Computed values

We ran DFT-LDA on AlCu (space group P-6m2) (uniaxial strain ε = -2.25% along [0001]) and found that its lowest ω_opt(Γ) (< 0 if imaginary) is 195.5 cm-1.

When NiRu2Zn (space group P4/mmm) is calculated with AM05, the electronic DOS in a window of about ±0.2 eV centered on the Fermi energy is 1.270 states/eV per atom and the mean Fermi speed is 3.150 10⁵ m/s.

When h-scandium(III) nitride is calculated with GGA-PBE (remark: doubtful), the static relative permittivity is 34.9. In experiments on ScN (Fm-3m), the static permittivity is 29.5 (film, spectroscopic ellipsometry).

We ran AM05 on NiPd2Zn (space group P4/mmm) (remark: doubtful) and found that its largest atomic spin magnetic moment is 0.201 μ_B.

When Bi4Ca2HfMn (space group P-4m2) is calculated with SevenNet-0 (machine-learned potential), the volume is 29.1 Å3/atom.

We ran PBE+SOC on In2S2Se (space group P-3m1) and found that its electronic DOS in a window of about ±0.2 eV centered on the Fermi energy is 0.334 states/eV per atom.

When SI2 (space group P42/mnm) is calculated with DFT-LDA, the C44 is -0.12 GPa.

We ran PW91 on tetragonal zirconium oxide sulfide (space group P4/nmm) and found that its harmonic average of the effective mass of holes over crystal directions is 0.471 m_e.

When a 2D sheet of Sb2Se2Te is calculated with HSE (remark: doubtful), the ionization potential is 5.17 eV.

We ran GGA-PBEsol on InS4SnTa2 (space group P-6m2) and found that its E_form is -0.93 eV atom⁻¹.

We ran GGA-PBEsol on PtNi3GeSi3 (space group Pm) and found that its E_form is -0.54 eV atom⁻¹.

When Ga2InN2Sb (space group Imm2) is calculated with GGA-PBEsol, the electronic DOS in a window of about ±0.2 eV centered on the Fermi energy is 0.184 states/eV per atom.

When zeta′-Au5Sn (biaxially strained by +1.5% in the (0001) plane) is calculated with r²SCAN (remark: doubtful: the k-mesh, or the interpolation on it, may be too coarse), the cell length a is 5.194 Å, the c-axis length is 14.34 Å, the crystal density is 16.41 g/cm^3, the average nearest-neighbor distance ⟨dNN⟩ is 2.929 Å, the min. Sn–1NN distance is 2.960 Å and the maximum first-shell bond length around tin is 2.999 Å. In the lab, unstrained Au5Sn (ζ', hcp, R32) shows a density of 17.08 g/cm³. In the lab, unstrained Au5Sn (R32) shows a = 5.092, c = 14.333 Å (diffraction).

We ran PET-OMat-S (machine-learned potential) on Br3Cl3Cs3KRb2 (space group Cmm2) (biaxially strained by +1.2% in the (010) plane) and found that its strain energy per atom is 0.768 meV per atom and its average in-plane stress (σxx + σyy)/2 (tensile > 0) is 0.270 GPa.

We ran GGA-PBE on L21 MnRh2Sn and found that its magnetic moment per atom is 1.19 μB per atom. Experiment gives it a saturation moment per atom of 0.775 μB (L21, spontaneous magnetisation at 4.2 or 5 K).

When a 2D sheet of vanadium(III) oxide bromide (biaxial strain ε∥ = -0.75%) is calculated with MACE-MPA-0 (machine-learned potential), the strain energy per atom is 1.106 meV per atom and the mean normal membrane stress (tension positive) is -1.050 N/m.

When WMoSeTe3 (space group P3m1) (-1.5% biaxial strain in the (0001) plane) is calculated with HSE06@PBE, the calculated E_gap is 1.08 eV.

We ran MACE-MPA-0 (machine-learned potential) on AuBiO2 (space group P4mm) (remark: doubtful: it relaxed to a cell whose proportions differ from the given one's by over 8%; without LO-TO splitting) and found that its highest optical phonon frequency at Γ is 417 cm-1.

We ran GGA-PBEsol on TiTaGe2 (space group P4/mmm) and found that its E_form is -0.26 eV atom⁻¹.

We ran GGA-PBEsol on AlGa2In2P5 (space group R3m) and found that its volume is 22.2 Å3/atom.

We ran WC on P3Sb2Tl (space group P-6m2) and found that its E_form is 0.32 eV atom⁻¹.

We ran r²SCAN on GeN4SiZn2 (space group P2_1) (sheared by +4.5% between the [001] and [010] axes) and found that its calculated E_gap is 3.10 eV.

When CdS (space group P63mc) (on the lattice of CdSe) is calculated with GGA-PBE, the C33 is 57.47 GPa, the C44 is 16.43 GPa, the Poisson's ratio (Hill) is 0.227, the isotropic aggregate VP is 3.584 km/s, the transverse sound velocity vt of the polycrystalline aggregate is 2.129 km/s and the θD from elastic constants is 226.9 K. When unstrained CdS (P63mc) is measured, the Poisson's ratio is 0.364 (isotropic average of measured elastic constants) and the Debye temperature is 219 K. When unstrained CdS (hexagonal, P63mc) is measured, the C44 is 14.9 GPa (single crystal, 298 K). When unstrained CdS (hexagonal, class 6mm, P63mc) is measured, the transverse speed of sound is 1800 m/s (piezoelectrically stiffened shear mode v4D). When unstrained CdS (hexagonal, point group 6mm, P63mc) is measured, the longitudinal speed of sound is 4500 m/s (single crystal, extensional mode). When unstrained CdS (wurtzite, P63mc) is measured, the C33 is 91.83 GPa (single crystal, 300 K, adiabatic).

When MoSnS4 (space group P-6m2) is calculated with optB88-vdW (remark: doubtful: the gap is so narrow that the bands may be crossed or inverted), the calculated minimum direct band gap is 1.103 eV.